Q: What does SevenNet-l3i5 (machine-learned potential) give for Fe substituting for Mn in Zr2VMnGe2 (P-4m2) (1 in 4)?
A: The ΔE_sub is 0.0 eV.

Q: What does r²SCAN give for Hf incorporated on the Ta sublattice (next to 2 Nb, 2 Ta and 4 W) in monoclinic Ta2NbW5 (P2/m) (25% Hf)?
A: The DOS near EF (about ±0.4 eV) is 0.645 states/eV per atom.

Q: What does HISS give for the (010) surface of Hf2Ti3Ge4 (P21/c) (10.3 Å film)?
A: The workfunction is 3.3 eV.

Task: estimate the GGA-PBEsol result for orthorhombic MnRh6In5 (Cmmm).
Answer: volume 16 Å3/atom

Task: estimate the GGA-PBEsol result for cubic NaAg3ZrSe4 (P-43m).
Answer: static dielectric constant κ 7

Q: What does r2SCAN+SOC give for tetragonal MnPd3Al4 (P4/mmm)?
A: The magnetic moment is 0.4 μ_B/atom.

Q: What does GGA-PBEsol give for the orthorhombic GdSi(010) surface (Pnma) (3.8 Å film)?
A: The CBM depth below vacuum is 3.0 eV.

Q: What does SG4 give for tetragonal RuIrCu (P4/nmm)?
A: The DOS near EF (about ±0.2 eV) is 0.731 states/eV per atom.

Q: What does r²SCAN give for Hf incorporated on the Bi sublattice in a sheet of NiBi2F8 (1 in 6) (remark: not the ground state)?
A: The unit-cell parameter a is 3.508 Å, the cell length b is 19.02 Å, the thickness between the outermost atoms is 2.747 Å, the average distance from the dopant site to its 8 nearest neighbors is 2.117 Å and the relative change in area per atom is -0.996 %.

Q: What does GGA-PBEsol give for a neutral Se-site vacancy (site 3 of 3) in rhombohedral LaY4Se5 (R-3m) (30-atom cell, from the pure elements)?
A: The E_form is 4.3 eV.

Task: estimate the PET-OMAD-S+D3(BJ) (machine-learned potential) result for an isolated sheet of rhombohedral Zn2In2S5 (R3m) (1 layer).
Answer: ΔEf -0.6 eV/atom

Q: What does DFT-LDA give for YTiO3 (R3c)?
A: The DOS near EF (about ±0.4 eV) is 0.493 states/eV per atom, the near-EF spin polarization is 36.69 % and the max. atomic spin moment ms is 0.653 Bohr magnetons.
In experiments on YTiO3 (Pnma), the ordered moment is 0.753 μB (for Ti, 2 K, neutron powder diffraction).

Q: What does GGA-PBEsol give for Ca3Mg7Zn2 (C2/m)?
A: The unit-cell parameter a is 10.49 Å, the cell length b is 6.059 Å and the cell parameter along the c axis is 10.02 Å.

Task: estimate the HISS result for the cubic Ti3Ga(111) surface (Pm-3m) (13.7 Å film).
Answer: workfunction 4.3 eV

Task: estimate the WC result for Ge incorporated on the Si sublattice (6-fold site) in hexagonal ZrNi6Si4 (P-6m2) (25% Ge) (remark: doubtful: the average over energy may be far from the value at the Fermi level itself, and can even change the other way).
Answer: DOS near EF (about ±0.4 eV) 0.511 states/eV per atom

Task: estimate the MACE-MPA-0 (machine-learned potential) result for a neutral Sc-site vacancy (next to 6 Al, 2 Ir and 6 Sc) in orthorhombic Sc4IrAl3 (Pmmm) (32-atom cell, from the pure elements).
Answer: E_form 1.8 eV